First-principles data

DFT-r2SCAN run on ordered In0.25Ga0.5Al0.25Sb (I-4, #82) finished: computed lowest direct bandgap = 0.662 eV
SCAN run on LaSO (Cmce), +2.4% shear strain between [100] and [001] finished: computed lowest direct bandgap = 2.411 eV
DFT-HSE06 run on InGa4AlP6 (Pmm2), +1% uniaxial strain along [001] finished: computed lowest direct bandgap = 2.293 eV, hole effective mass (harmonic mean over directions) = 0.260 m_e, strain energy = 0.618 meV/atom, applied uniaxial stress (σ > 0 for tension) = 0.965 GPa
HSE06+D3 run on kawazulite (Bi2Te2Se), +4.5% axial strain along [11-20] at fixed cross-section finished: computed lowest direct bandgap = 0.546 eV, strain energy = 14.94 meV/atom, applied uniaxial stress (σ > 0 for tension) = 2.977 GPa; vs measured: unstrained Bi2Te2Se (kawazulite, rhombohedral tetradymite-type, R-3m): band gap = 0.3 eV (single crystal, 295 K, infrared reflectance with Kramers-Kronig analysis)
RS-DDH run on C2N2Te2 (P212121, #19) finished: computed lowest direct bandgap = 4.002 eV
DFT-HSE06 run on SnSb2O6 (C2/c, #15), -0.8% biaxial strain parallel to (001) finished: computed lowest direct bandgap = 0.378 eV
RS-DDH run on ordered CaHf0.5Ti0.5O3 (I4/m, #87) finished: computed lowest direct bandgap = 4.867 eV
r2SCAN+rVV10 run on ordered W0.5Mo0.5Se0.25Te1.75 (Cm, #8) finished: computed lowest direct bandgap = 0.954 eV
evGW0@r2SCAN run on Mo3Se4Te2 (P3m1, #156), P = 2 GPa finished: computed lowest direct bandgap = 1.203 eV
HSE12s run on AgC2N3 (Pnma, #62), (100) plane strained biaxially by +2.4%, remaining dimensions unchanged finished: computed lowest direct bandgap = 5.310 eV
r2SCAN+D3(BJ) run on SiHCl3 (P63, #173), P = 2 GPa finished: computed lowest direct bandgap = 6.444 eV
non-SCC DFTB+LJ (tight binding) run on C28H18N6 (P-1) finished: computed lowest direct bandgap = 0.624 eV